the SnI2Br2 (1 1 -2) surface in No. 15 was studied in r2SCAN+rVV10, where its surface energy per unit area equals 0.11 J/m2.
Within r2SCAN, Mg2WO5 in No. 63 is found to have a total magnetic moment per atom of 0.00 μ_B/atom.
When LiZnP (F-43m) is measured, the volume is 16.08 Å³/atom (diffraction). lithium zinc phosphide in No. 216 was studied in AFQMC on the volume (with the RPA's size correction), where its AFQMC bulk modulus equals 71.5 GPa, its AFQMC equilibrium volume equals 15.61 Å³/atom and its AFQMC volume correction equals 1.9 %.
ScZr2N3 in No. 12 was studied in r2SCAN, where its volume per atom equals 11.8 Å³/atom.
Within HSE06, Al4GeO8 in No. 12 is found to have a calculated bandgap of 5.93 eV.
Within r2SCAN+rVV10, β-potassium silanide is found to have a bulk modulus B_0 of 15 GPa.
In experiments on LiMgN (antifluorite type), the density is 2.41 g/cm³. orthorhombic lithium magnesium nitride was studied in r2SCAN+rVV10, where its calculated density equals 2.44 g cm⁻³, its energy relative to the most stable decomposition products equals -63 meV per atom and its crystal binding energy relative to isolated atoms equals 3.55 eV atom⁻¹.
Within r2SCAN, ErFe2Co3 in No. 65 is found to have a ΔE_f of -0.13 eV atom⁻¹.
Rh6Ga5 in No. 139 was studied in r2SCAN, where its volume per atom equals 13.6 Å³/atom.
CaCu2Se2 in P-3m1 was studied in r2SCAN, where its volume per atom equals 19.5 Å³/atom.
Within r2SCAN, LaAg2GaGe in No. 129 is found to have a shear modulus of elasticity of 36 GPa and an elastic modulus of 96 GPa.
Nb6PdPt in Pm-3 was studied in r2SCAN+DMFT at 600 K with a fixed double counting, where its magnetic-ion contribution to the states at the poorer edge of the DMFT gap (0 if there is no gap or a wide band sets it) equals 0.00 %.
Within HSE06+D3, NiGeO2 in No. 62 (remark: relaxed again to a c axis 17% shorter than its try's) is found to have an incompressibility of 48 GPa, a modulus of rigidity from HSE06 of 32 GPa and a Young's modulus E from the HSE06 hybrid functional of 80 GPa.
magnesium gallium selenide in No. 82 was studied in r2SCAN, where its total magnetic moment per atom equals 0.00 μ_B/atom.
When Fe (Im-3m) is measured, the bulk modulus is 168 GPa (293 K). Within r2SCAN, Reuss's bound at 300 K, bcc Fe in Im-3m is found to have a Reuss bulk modulus K_R at room temperature (r2SCAN) of 167.8 GPa.
the Hf3SiO8 (0 0 1) surface in No. 121 was studied in r2SCAN, where its surface energy per unit area equals 1.43 J/m2.